Calculated properties

PET-OMAD-S (machine-learned potential) run on Ti3C2As (P63/mmc) finished: cell volume per atom = 12 Å³ per atom
HSE06+D3(BJ) run on C22H18N2O2S4 (P21/c), at 2 GPa (remark: doubtful: the cell isn't fully relaxed) finished: cell volume per atom = 10 Å³ per atom; vs lab value: C22H18N2O2S4 (P21/c) at ambient pressure: volume = 11.51 Å³/atom (298 K, diffraction)
SCAN run on MgZnS2 (P-4m2), (001)-plane biaxial strain: -0.75% finished: cell volume per atom = 21 Å³ per atom
HSE run on YSb2O4Cl (P4/mmm) finished: cell volume per atom = 15 Å³ per atom
r²SCAN run on PdNi3B2 (Fmm2), +2% uniaxial strain along [100] finished: cell volume per atom = 9 Å³ per atom
OFR2 run on CoNiP (P4/nmm), (100)-plane biaxial strain: -3% finished: cell volume per atom = 10 Å³ per atom
r²SCAN run on Rb2AgYF6 (Fm-3m) finished: cell volume per atom = 19 Å³ per atom
GGA-PBEsol run on InAlBi2 (Amm2) finished: cell volume per atom = 35 Å³ per atom